Simulation summary

Formula	Space group	System	Functional	Remark	Theoretical electronic band gap [eV]	experiment
Ni4AgCo3	No. 123	keeping the Co3CuNi4 lattice	PBEsol	-	0.0	-
Bi2CuS3F	No. 11	ε_[010] = -1%, uniaxial	PBEsol	-	0.0	-
GaHf8N4	No. 87	-	SCAN+rVV10	-	0.0	-
Li9NS3	Pm-3m	-	PBEsol	-	2.4	-
SnNiIrZr	No. 160	-	HSE06	-	0.0	-
Sn3Pb4Se2Te5	No. 160	-	HSE06	doubtful: the cell may not be fully relaxed	0.6	-
AgHg2InSe4	Ama2	-	HSE06	-	0.0	-
Ga7N5P2	No. 119	ε_[001] = -1%, uniaxial	r2SCAN	-	0.0	-
MnP-type ZrTe	-	sheared by +3% between the [010] and [001] axes	LDA	-	0.0	-
ZrSeTe	I212121	-	M06-2X	-	3.8	-
GeMoSe3Te	No. 6	-	SOGGA11	-	0.0	-
rutile SnO2	No. 136	-	r2SCAN+rVV10	-	1.8	band gap = 3.5 eV (approximate)
C14H14N4O6	No. 2	ε_[100] = -1.5%, uniaxial	r2SCAN+rVV10	-	2.2	-
MgBaAsF	No. 129	-	HSE06	-	2.2	-
graphite (C)	No. 194	+1.5% strain along [1-100], no Poisson relaxation	MS2	-	0.0	unstrained C (graphite, P63/mmc): band gap = 0.0 eV (0 K)
MgSb2	No. 64	-	TM	-	0.0	-
CeMg2Si2-type Pd2BaAs2	-	pressurized to 3 GPa	r2SCAN	-	0.0	Pd2BaAs2 (P4/mmm) at ambient pressure: band gap = 0 eV (a metal, no gap)
ZrAs2O6F2	P-3m1	-	rev-vdW-DF2	-	3.5	-
NbPt3	P21/m	-	r2SCAN	-	0.0	-
Zn5MgS6	No. 21	ε_[001] = -2%, uniaxial	PBEsol	-	2.2	-
AuAg7Ca2P4	No. 6	biaxially strained by -1.2% in the (001) plane	HSE06	-	0.0	-
RhFe4Nb	No. 216	collinear uudd ordering	r2SCAN	-	0.0	-
Al4Pt2Mo2Ti	No. 21	pressurized to 4 GPa	r2SCAN	-	0.0	-
SeO2	I41/amd	-	HSE06+D3(BJ)	-	0.8	-
Pd5SnAs2	Immm	on the lattice of Ni5SnAs2	HSE06	-	0.0	-
F	No. 14	-	HSE06+D3(BJ)	-	6.0	-
PuSb	No. 123	-	TM	-	0.0	-
NiAs-type BeSe	-	-	HLE16	-	1.0	BeSe (F-43m): band gap = 4.0 eV
Pb6SiO8	No. 216	-	B3LYP	-	3.6	-
W5Mn2	No. 12	-	PBEsol+DMFT	-	0.0	-
PtIr3Rh4Mn4Si4	No. 215	-	SCAN+rVV10	-	0.0	-
Ag2SnPbTe4	Fmm2	-	HSE06	-	0.7	-